Simulation summary

Task: estimate the PBEsol result for eta-Sn$_{4}$Au (Ccce) (initial space group Ccce).
Answer: electronic density of states near the Fermi level (within about 0.2 eV) 0.443 states/eV per atom

Q: What does MACE-MPA-0 (machine-learned potential) give for Ti3SbO2 (P-3m1)?
A: The mean atomic volume is 12.7 Å3/atom.

Task: estimate the PBEsol+DMFT result for SnAg$_{3}$Ni$_{12}$ (P4/mmm).
Answer: largest long-lived d-shell local moment in the paramagnetic state 0.455 μ_B, maximum short-time (τ = 0) d-shell moment 1.029 μ_B and quasiparticle mass enhancement 1/Z 2.410

Task: estimate the PBE0@PBE result for Al$_{3}$Ga$_{5}$As$_{8}$ (Cm).
Answer: calculated band-gap energy 2.22 eV

Task: estimate the r2SCAN result for HfBa$_{2}$OS$_{3}$ (Immm).
Answer: average electron effective mass 0.61 mₑ

Task: estimate the PBEsol result for orthorhombic calcium titanium oxide (Pnma).
Answer: Debye temperature from elastic constants 764.2 K
Experimentally, it has a Debye temperature of 750 K.

Task: estimate the HSE06+D3 result for lutetium(III) sulfide (R$\bar{3}$m) (+2% biaxial strain parallel to (0001), zero out-of-plane strain).
Answer: calculated band-gap energy 3.20 eV
Experimentally, unstrained Lu2S3 (corundum, R-3c) has a band gap of 3.18 eV.

Q: What does EV93 give for GaNiTa (Cmcm) (-2% biaxial strain parallel to (010))?
A: The electronic density of states near the Fermi level (within about 0.2 eV) is 0.448 states/eV per atom.

Task: estimate the MN15-L result for AlPt$_{2}$Ca$_{2}$ (Immm).
Answer: calculated band-gap energy 0.00 eV

Q: What does r2SCAN give for Li$_{3}$AsSSe$_{3}$ (Cm)?
A: The calculated band-gap energy is 1.76 eV.

Task: estimate the PET-OMAD-S+D3(BJ) (machine-learned potential) result for carbon dioxide (P4$_{2}$/mnm) (at 0.5 GPa).
Answer: mean atomic volume 13.7 Å3/atom
As measured, CO2 (Pa-3) at ambient pressure has a volume of 14.82 Å³/atom (150 K, diffraction).

Q: What does AM05 give for FeCrV$_{2}$ (Fm$\bar{3}$m)?
A: The electronic density of states near the Fermi level (within about 0.2 eV) is 0.517 states/eV per atom and the Fermi velocity averaged over the Fermi surface is 2.779 10⁵ m/s.

Q: What does PET-OMAD-S (machine-learned potential) give for SnAlAg$_{6}$Mg$_{8}$ (I4/mmm) (remark: doubtful: it relaxed to a cell whose proportions differ from the given one's by over 8%)?
A: The G$_{Hill}$ is 18.90 GPa, the aggregate Young's modulus Y (VRH) is 51.41 GPa, the C$_{11}$ is 100.3 GPa, the C$_{12}$ is 27.18 GPa, the C$_{13}$ is 57.58 GPa and the C$_{33}$ is 65.86 GPa.

Q: What does vdW-DF3-opt1 give for SrZrSbAsO8 (Cm)?
A: The calculated band-gap energy is 2.91 eV.

Q: What does PBEsol give for B2 strontium telluride (at 2 GPa)?
A: The median optical transition energy E$_{med}$ is 4.197 eV.

Task: estimate the LDA+SOC result for Cs2AgAuTe2 (P-6m2).
Answer: mean atomic volume 34.0 Å3/atom

Task: estimate the optB86b-vdW result for C$_{40}$H$_{60}$N$_{2}$O$_{6}$ (P$\bar{1}$).
Answer: calculated band-gap energy 1.24 eV
Measurements on C40H60N2O6 (P-1) find an optical gap of 1.91 eV (film, optical absorption).

Task: estimate the LDA result for InScCl6 (C2) (remark: doubtful).
Answer: average electron effective mass 1.14 mₑ

Task: estimate the PBEsol result for NiCu3Al (I4mm) (at 5 GPa).
Answer: mean atomic volume 11.3 Å3/atom

Task: estimate the RPA@PBEsol result for FeNiAl2 (P4/mmm) (remark: doubtful: it includes the strain energy of another functional's geometry).
Answer: formation energy -0.45 eV/atom
Experimentally, AlFe0.5Ni0.5 (alloy, Pm-3m) has a formation enthalpy of -89 kJ/mol (high-temperature direct synthesis calorimetry).

Task: estimate the LDA result for MnBa$_{2}$B$_{2}$O$_{6}$ (R$\bar{3}$m) (remark: not the ground state).
Answer: maximum atom-resolved spin moment 4.321 μ_B, magnetocrystalline anisotropy K per atom (K > 0 for an easy axis) 0.006 meV atom⁻¹, magnetocrystalline anisotropy constant K (K > 0 for an easy axis) 0.076 MJ/m³ and orbital moment m$_{orb}$ of the most strongly magnetic element 0.005 μ_B

Q: What does r2SCAN give for TaPb$_{2}$ScO$_{6}$ (P4/mmm) (in the unit cell of ScPb$_{2}$VO$_{6}$)?
A: The calculated minimum vertical band gap is 2.150 eV.

Q: What does PET-OMat-S (machine-learned potential) give for CdPb$_{6}$S$_{7}$ (I4/mmm) (remark: without LO-TO splitting)?
A: The ω$_{max}$(Γ) is 273 cm-1.

Task: estimate the PET-OMat-S (machine-learned potential) result for CdMg$_{7}$Si$_{4}$ (P$\bar{4}$3m).
Answer: mean atomic volume 21.6 Å3/atom

Q: What does HSE12 give for FeZr$_{2}$Hf$_{4}$As$_{2}$ (Amm2) (ε_[010] = -1%, uniaxial)?
A: The mean atomic volume is 18.8 Å3/atom.

Task: estimate the PBE0@PBE result for a sheet of WMoO6.
Answer: calculated minimum vertical band gap 4.559 eV

Task: estimate the r2SCAN result for InF3 (R-3c) (-1% biaxial strain in the (0001) plane) (remark: doubtful).
Answer: harmonic average of the effective mass of holes over crystal directions 3.153 mₑ

Q: What does r2SCAN give for KGdSe$_{2}$ (R$\bar{3}$m) (in the unit cell of GdTlSe$_{2}$)?
A: The net spin moment is 1.75 Bohr magnetons per atom.

Q: What does MS0 give for iron digermanide (P4/mmm) (alternating spin-up and spin-down (110) planes)?
A: The electronic density of states near the Fermi level (within about 0.4 eV) is 0.281 states/eV per atom, the maximum atom-resolved spin moment is 1.240 μ_B and the total energy with respect to the ferromagnetically initialised solution is 5.49 meV per Fe atom.
When FeGe2 (tetragonal Al2Cu type, I4/mcm) is measured, the ordered moment is 1.2 μB (for Fe).

Task: estimate the r2SCAN result for In$_{3}$Pd$_{3}$Ni$_{4}$ (P2/m).
Answer: mean atomic volume 15.8 Å3/atom

Task: estimate the SevenNet-0 (machine-learned potential) result for IrSc$_{3}$O (R$\bar{3}$c).
Answer: formation energy -1.57 eV/atom

Task: estimate the MACE-MPA-0 (machine-learned potential) result for InPd$_{2}$Zr (P4/mmm).
Answer: bulk modulus K 77 GPa